DFT results

| crystal | symmetry | case | measured | functional | remark | result |
|---|---|---|---|---|---|---|
| trigonal RbNaAg2Te2 | P-3m1 | - | - | MACE-MPA-0 (machine-learned potential) | - | lowest ω_opt(Γ) (< 0 if imaginary) 39.48 cm-1 |
| In2GaAl2As5 | I-4m2 | - | - | r2SCAN+D3(BJ)-ATM | doubtful | mean electronic dielectric constant ε_∞ 10.36; mean long-wavelength refractive index 3.218 |
| Ruddlesden-Popper distrontium titanate | I4/mmm | - | highest zone-centre phonon = 578 cm⁻¹ (powder, Raman) | DFT (PBEsol) | without LO-TO splitting | highest optical phonon frequency at Γ 558 cm-1 |
| tetragonal V2WRh | P4/mmm | - | - | DFT (r2SCAN) | - | ΔE_f -0.22 eV/atom |
| trigonal AlBP2 | P3m1 | - | - | DFT (PBEsol) | - | lowest ω_opt(Γ) (< 0 if imaginary) 119.5 cm-1; average κ_L at room temperature 54.98 W/m-K; 300 K lattice thermal conductivity (LTC) transverse to the c axis 57.86 W/m-K; lattice thermal conductivity κ_L along c at room temperature 49.22 W/m-K; average lattice thermal conductivity of the isotopically pure crystal at room temperature 55.77 W/m-K |
| orthorhombic CoPdNi4 | Cmmm | (001) biaxial strain, ε = +1.5% | - | EAM (force field) | - | atomic volume 11.8 A^3/atom |
| triclinic Zn2TeS | P1 | - | - | PET-OMat-S+D3(BJ) (machine-learned potential) | - | atomic volume 23.7 A^3/atom |
| Li3Y2ScS3Te3 | P31m | - | - | MS2 | - | atomic volume 25.5 A^3/atom |
| tetragonal Ba2LuO3F | P4/nmm | - | - | hybrid DFT (HSE06) | - | bulk elastic modulus 86 GPa |
| cubic TaSn | P2_13 | - | - | hybrid DFT (HSE06) | - | atomic volume 19.8 A^3/atom |
| Ir3Ni | P-6m2 | - | - | DFT (PBEsol) | - | resistivity ρ at 300 K 14.5 uOhm cm |
| tetragonal Rb5AgO2Te | P4/mmm | - | - | MACE-MPA-0 (machine-learned potential) | - | Hill shear modulus 8.79 GPa; polycrystalline Young's modulus (Hill) 22.98 GPa; single-crystal elastic constant C11 34.38 GPa; single-crystal elastic constant C12 8.56 GPa; single-crystal elastic constant C13 12.73 GPa; single-crystal elastic constant C33 44.24 GPa |
| Ba2Ga2O5 | Imma | - | - | PBEsol+D3(BJ) | - | calculated minimum direct band gap 1.327 eV |
| CaCrMnP2 | I-4m2 | +1.5% biaxial strain in the (100) plane | - | vdW-DF2 | - | DOS near E_F (about ±0.2 eV) 0.514 states/eV per atom; spin polarisation in the vicinity of the Fermi level -6.51 %; largest local magnetic moment (spin contribution) 1.762 μ_B |
| rhombohedral MgCd3S4 | R3m | (10-10) biaxial strain, ε = -4.5% | - | mBEEF | - | atomic volume 23.8 A^3/atom |
| BiO2 | C2/c | +2% uniaxial strain along [001] | - | DFT (r2SCAN) | - | lowest ω_opt(Γ) (< 0 if imaginary) 55.94 cm-1; mean electronic dielectric constant ε_∞ 6.220; mean long-wavelength refractive index 2.494 |
| Ag5Cu3 | P4/mmm | - | - | PET-OMAD-S (machine-learned potential) | - | lowest ω_opt(Γ) (< 0 if imaginary) 51.45 cm-1 |
| orthorhombic CsRbLi4F6 | Cmmm | - | - | DFT (r2SCAN) | without LO-TO splitting | highest optical phonon frequency at Γ 453 cm-1 |
| InAlAsSb | Pmm2 | - | - | DFT (PBEsol) | - | atomic volume 28.4 A^3/atom |
| monoclinic K2NaGaI4 | P2/m | - | - | DFT (PBEsol) | - | bulk elastic modulus 15 GPa |
| orthorhombic NaCuSe | Cmcm | at p = 4 GPa | - | DFT (r2SCAN) | without LO-TO splitting | highest optical phonon frequency at Γ 323 cm-1 |
| monoclinic calcium molybdenum oxide | P2_1/c | - | CaMoO4 (I41/a): volume = 12.99 Å³/atom (298 K, diffraction) | PET-OMat-S (machine-learned potential) | - | atomic volume 33.8 A^3/atom |
| rhombohedral MgCd4S2Se3 | R3m | - | - | DFT (LDA) | - | effective mass of electrons 0.08 m₀ |
| orthorhombic WZr2TiN4 | Pmm2 | - | - | SevenNet-l3i5 (machine-learned potential) | - | bulk elastic modulus 277 GPa |